DFT results

NbVCSe2 (space group P3m1) | a learned potential, on a structure that the potential relaxed and DFT didn't | volume after relaxation with a machine-learning interatomic potential instead of DFT 15.91 Å3/atom | energy of formation ΔE_f from a machine-learned interatomic potential at the geometry optimized with that potential rather than DFT -0.785 eV per atom | MLIP energy above competing phases (MLIP-relaxed structure, no DFT relaxation) 73 meV atom⁻¹
O2Si (space group P6/mmm, #191) | DFT (r2SCAN) | V/N 16 Å3/atom; vs expt.: O2Si (P3221): volume 12.56 Å³/atom (diffraction)
iridium vanadium oxide IrV3O9 (space group P-6c2, #188) | DFT (r2SCAN) | ΔH_f -2.1 eV per atom
scandium aluminum nitride Sc2AlN (space group P6_3/mmc, #194) | DFT (r2SCAN) | V/N 16 Å3/atom
InGaSeS (space group R3m) | r2SCAN+rVV10 | ΔH_f -0.7 eV per atom
rubidium magnesium zinc arsenide Rb3Mg2ZnAs3 (space group Cmcm, #63) | HSE06+D3 | computed band gap E_g 1.4 eV
MoN2 (space group P63/mmc), (10-12) surface | r2SCAN+rVV10 | surface energy γ 3.0 J m⁻²
Be2SiC2 (space group P42/nmc), interstitial H | r2SCAN+rVV10, against HSE06's band edges | E_f(H_i⁺, E_F = E_VBM) 0.74 eV
bismuth zirconium telluride BiZr8Te15 (space group Pm, #6) | DFT (r2SCAN) | total magnetic moment per atom 0.0 μB per atom
zirconium tantalum nitride Zr3TaN4 (space group Pm-3m, #221) | r2SCAN+rVV10 | total magnetic moment per atom 0.0 μB per atom
Cd7Mg7SnTe28Zn13 (space group C2, #5) | HSEsol | computed band gap with SOC 1.42 eV | volumetric mass density 5.24 g/cm3 | decomposition energy ΔE_d (compound minus competing phases) 33 meV atom⁻¹
CuScS2 (space group P-3m1) | r2SCAN+rVV10 | computed smallest valence-to-conduction band separation at the same k-point 2.10 eV; vs expt.: CuScS2 (P3m1): smallest direct gap 2.3 eV (optical absorption)
elpasolite CeCs2F6Na | r2SCAN+U | ΔH_f -3.6 eV per atom
GaLiN4Sr2Zn2 (space group C2/m, #12) | hybrid DFT (HSE06) | computed band gap E_g 1.9 eV
O16SiV3Y4 (space group Cm, #8) | r2SCAN+U (remark: the magnetic order is undecided) | total magnetic moment per atom 0.0 μB per atom
strontium calcium cadmium oxide SrCa3CdO5 (space group Cm, #8) | hybrid DFT (HSE06) | computed band gap E_g 4.3 eV
AsCa2MnN (space group P4/mmm, #123) | DFT (r2SCAN) | rigidity modulus 59 GPa | tensile modulus 142 GPa
CCaN2 (space group R-3m, #166), (01-12)-oriented surface | HSE06, as a correction to r2SCAN+rVV10 | HSE06 depth of the valence band maximum below the vacuum level 5.41 eV | depth of the HSE06 conduction band minimum below the vacuum level 0.55 eV
lithium iron oxide Li3Fe5O8 (space group P2_1/m, #11) | r2SCAN+U | V/N 9 Å3/atom
nickel indium antimonide Ni3In2Sb (space group P3m1, #156), (0001)-oriented surface | DFT (r2SCAN) (remark: on the first side of (0001), next to Ni) | r2SCAN E_act for surface dissociation of H2 (gas-phase initial state) 0.32 eV | r2SCAN transition-state energy for H2 dissociation 0.32 eV | DFT-r2SCAN energy of side-by-side H2 dissociation products -0.61 eV
LaCo8NiSi4 (space group I4/mcm) | DFT (r2SCAN) | total magnetic moment per atom 0.6 μB per atom
GaGe2Nd5O13 (space group P2_1/m, #11) | hybrid DFT (HSE06) (remark: 4f levels left out) | computed smallest valence-to-conduction band separation at the same k-point 5.34 eV
gallium aluminum oxide Ga11AlO18 (space group Cm, #8) | HISS | computed electronic band gap at the HISS level 5.59 eV
nickel manganese oxide Ni2Mn5O12 (space group P2/m, #10) | r2SCAN+U | rigidity modulus 58 GPa | tensile modulus 146 GPa
hafnium niobium carbide HfNb2C2 (space group R-3m, #166) | DFT (r2SCAN) | rigidity modulus 141 GPa | tensile modulus 353 GPa
Hf2N5ScSrY (space group R3m, #160), (0001)-oriented surface | DFT (r2SCAN) | surface energy γ 1.2 J m⁻²
Ba4Ge3O10 (space group C2/c, #15) | DFT-PBEsol | V/N 17 Å3/atom
As3GeNi3Rh3 (space group P-6m2, #187), He interstitial | DFT (r2SCAN) (remark: in a cell of 20 atoms) | single-atom helium binding energy in the host -0.46 eV | ΔV_rel(He_i) 1.8 Å3
cesium gallium arsenide Cs8Ga27As19 (space group R3, #146) | r2SCAN+rVV10 | bulk modulus 53 GPa
1T-S2Zr | r2SCAN+rVV10 | bulk modulus 37 GPa; vs expt.: bulk modulus 32.7 GPa (powder, synchrotron XRD without pressure medium)
As6CsNaRu6Sr2 (space group P4mm, #99) | r2SCAN+rVV10 | computed band gap E_g 0.0 eV
Al2O7Si2 (space group P-1, #2) | DFT (r2SCAN) | bulk modulus 154 GPa